cubic antiperovskite SnSr3O by HSE06 hybrid DFT => calculated Eg 0.22 eV
NbZrC [P3m1], 3/3 superlattice by r2SCAN meta-GGA => ρ 6.965 g/cc, mean nearest-neighbour (NN) spacing 2.244 Å, unit-cell edge length a 3.221 Å, cell parameter along the c axis 15.61 Å, average distance between Nb and its 3 nearest neighbours 2.213 Å, average distance between Zr and its 3 nearest neighbours 2.289 Å
PdHfSi [Pnma] by optB86b-vdW => calculated Eg 0.00 eV
Hf4InGaC2 [P-3m1], 3 + 3 superlattice by PET-MAD-S 1.6 (machine-learned potential) => E_f -0.84 eV/atom
GaAlCo6 [P4/mmm], 1/1 superlattice by MS-PBEl => calculated Eg 0.00 eV
RuTi [P4/nmm] by DFT (PBEsol) => average DOS within approximately ±0.4 eV of the Fermi level 0.884 states/eV per atom
α-AgGaO2 [R-3m] by vdW-DF2 => effective mass of electrons 0.34 mₑ
SnSeS [P3m1], 4/4 superlattice by GLLB-SC => calculated Eg 1.33 eV; vs measured: SnSeS (alloy, P-3m1): band gap = 1.59 eV (nanostructure, diffuse reflectance)
Hf4ZnSn [P4/nmm], 2 + 2 superlattice by vdW-DF3-opt1 => average volume per atom 20.4 A^3/atom
Cd2SrBaSb4 [P4mm], 1/1 superlattice by PBEsol+D3(BJ) => E_f -0.64 eV/atom
Ga4P2AsSb [I-4] by HSE06 hybrid DFT => E_f -0.41 eV/atom
Mn2Co2SiGe [P-3m1], 2 + 2 superlattice by DFT (PBEsol) => average volume per atom 11.3 A^3/atom
Te2As2S, sheet, two layers, parallel, Te over Te by rVV10 => electron affinity (EA) 4.34 eV
MnCu4ZnIn2 [P4/mmm] by DFT (PBEsol) => average DOS within approximately ±0.4 eV of the Fermi level 0.368 states/eV per atom, spin polarization ratio near the Fermi energy -22.81 %, max. atomic spin moment ms 3.493 μ_B
Ti2ZrHfTe8 [P2_1/m], 2/2 superlattice by r²SCAN+D3(BJ) => average distance between Zr and its 6 nearest neighbours 2.874 Å, average distance between Hf and its 6 nearest neighbours 2.852 Å
lautite (CuAsS) [Pnma] by r2SCAN meta-GGA => unit-cell edge length a 11.34 Å, lattice parameter b 3.770 Å, cell parameter along the c axis 5.409 Å, ρ 4.899 g/cc, mean nearest-neighbour (NN) spacing 2.270 Å, average distance between S and its 4 nearest neighbours 2.280 Å; vs measured: a = 11.356, b = 3.754, c = 5.453 Å (diffraction, on the paper's own axes); CuAsS (lautite, Pna21): density = 4.9 g/cm³ (measured)
AgGa2S3Br [Cm] by HSE06 hybrid DFT => calculated Eg 2.51 eV
NiPt2Zr3 [P2_1/m] by DFT (PBEsol) => E_f -0.88 eV/atom
PtNiO4 [P-3m1], 1/1 superlattice by r²SCAN+rVV10 => E_f -0.66 eV/atom
CdPd2W [R-3m] by DFT (PBEsol) => average DOS within approximately ±0.4 eV of the Fermi level 0.743 states/eV per atom
ZrHf2GeN4O2 [P4mm], 1/1 superlattice by DFT (PBEsol) => average volume per atom 16.3 A^3/atom
ZrHf2N [Cmmm] by DFT (PBEsol) => average DOS within approximately ±0.4 eV of the Fermi level 0.530 states/eV per atom
AuAgTi2 [Pmm2], 3/3 superlattice by HSE06 hybrid DFT => average DOS within approximately ±0.4 eV of the Fermi level 0.519 states/eV per atom, spin polarization ratio near the Fermi energy -0.34 %, max. atomic spin moment ms 1.362 μ_B
GaInCo4Nb4 [Pmc2_1], 2/2 superlattice by r2SCAN meta-GGA => average distance between Ga and its 14 nearest neighbours 2.877 Å